Simulation summary

| formula | symmetry | case | method | remark | result | lab value |
|---|---|---|---|---|---|---|
| B2 MnZn | Pm-3m | neutral Mn vacancy, 32-atom cell | GGA-PBE | - | average DOS within approximately ±0.4 eV of the Fermi level 0.589 states/eV per atom; spin polarisation near the Fermi level -6.36 %; net spin magnetization integrated over the cell 4.006 μ_B; largest local magnetic moment (spin contribution) 3.583 μ_B | - |
| KYF$_4$ | #166 | - | GGA-PBE | - | unit-cell parameter a 4.026 angstrom; c-axis length 21.12 angstrom; volumetric mass density 3.427 g/cm3; mean NN distance 2.317 angstrom; shortest interatomic distance 2.158 angstrom | KYF4 (phase not stated): density 3.6 g/cm³ |
| scheelite-type NaO$_4$I | - | (001) surface plane, 11.4-Å-thick slab | HSEsol | - | theoretical minimum vertical band gap 4.019 eV | - |
| InGa$_2$N$_3$ | #156 | substitutional magnesium impurity at the indium site (site 1 of 2), substitution level 1/6 | r²SCAN | - | substitution energy -0.53 eV | - |
| cubic InP | #216 | (110) surface plane, 6.2-Å-thick slab | LDA | - | E$_{vac}$ − E$_{CBM}$ 4.92 eV | electron affinity 4.4 eV ((110) face, derived from the photoelectric threshold) |
| Cs$_6$CuAgO$_2$ | #187 | - | r²SCAN | - | electron band mass 0.67 m₀ | - |
| ordered W$_{0.5}$Mo$_{0.5}$Se$_{0.5}$Te$_{1.5}$ | #156 | - | LDA | - | theoretical largest energy gap near the Fermi level 0.619 eV; theoretical E$_{gap}$ (HOMO-LUMO) 0.619 eV | - |
| C15 NbCr$_2$ | #227 | substitutional tantalum impurity at the niobium site, 25% Ta substitution | GGA-PBEsol | doubtful | average DOS within approximately ±0.4 eV of the Fermi level 0.996 states/eV per atom | - |
| KLaZr$_2$O$_6$ | #121 | - | AM05 | - | electron band mass 2.72 m₀ | - |
| B27 TiSi | - | (100) surface plane, 9.8-Å-thick slab | GGA-PBE | - | surface energy γ 2.32 J/m2 | - |
| MnFe$_6$ | #12 | (100) surface plane, 4.4-Å-thick slab | SevenNet-0 (machine-learned potential) | - | surface energy γ 1.87 J/m2 | - |
| CdSiCTe | #156 | (11$\bar{2}$0) surface plane, 7.7-Å-thick slab | GGA-PBE | - | theoretical band-gap energy 0.46 eV | - |
| double perovskite Cs$_2$AgSbCl$_6$ | #225 | - | PBE+D3 | - | formation energy per atom -1.47 eV per atom | - |
| Co5Ni | P2/m | (001) surface, 12.0 Å film | GGA-PBEsol | - | average DOS within approximately ±0.2 eV of the Fermi level 1.130 states/eV per atom; spin polarisation near the Fermi level -73.55 %; largest local magnetic moment (spin contribution) 1.722 μ_B | - |
| ordered Cd$_{0.5}$Zn$_{0.5}$Te | #160 | neutral interstitial tellurium, 28-atom cell, chemical potentials of the pure elements | optB88-vdW | doubtful: it includes the strain energy of another functional's geometry | E$_f$ 1.86 eV | - |
| ordered Hf$_{0.5}$Ti$_{0.5}$O$_2$ | #7 | (010) surface plane, 5.0-Å-thick slab | vdW-DF-cx | - | E$_{vac}$ − E$_{CBM}$ 4.49 eV | - |
| RuCo$_5$ | #10 | (001) surface plane, 12.4-Å-thick slab | GGA-PBE | - | surface energy γ 2.17 J/m2 | - |
| SnPtSe$_4$ | #10 | - | PBE+D3(BJ) | doubtful | average DOS within approximately ±0.2 eV of the Fermi level 0.089 states/eV per atom | - |
| Ag$_3$Zn$_3$Ge$_2$ | #25 | neutral zinc vacancy (site 2 of 2), 32-site supercell | r²SCAN | doubtful | average DOS within approximately ±0.4 eV of the Fermi level 0.266 states/eV per atom | - |
| B$_4$NP$_3$ | #25 | neutral interstitial lithium atom, 32-site supercell | GGA-PBEsol | doubtful | net spin magnetization integrated over the cell 0.004 μ_B; largest local magnetic moment (spin contribution) 0.000 μ_B | - |
| NaBiSn$_2$O$_6$ | #146 | substitutional indium impurity at the tin site (site 2 of 2), substitution level 1/6 | GGA-PBEsol | - | unit-cell parameter a 5.665 angstrom; c-axis length 14.15 angstrom; mean dopant–neighbour distance over the 6 closest atoms 2.178 angstrom; volume change per atom 0.757 % | - |
| NbWSe3S | Cm | - | PBE+D3(BJ) | - | mean layer spacing 6.157 angstrom | - |
| TiMg | #221 | (110) surface plane, 14.1-Å-thick slab | GGA-PBEsol | - | mean NN distance 2.765 angstrom; vertical distance between the film's topmost and bottommost nuclei 13.83 angstrom; shortest interatomic distance 2.626 angstrom | - |
| HfSnO4 | P21/m | (010) surface, 3.5 Å film | HSE06@PBE | - | theoretical band-gap energy 4.52 eV | - |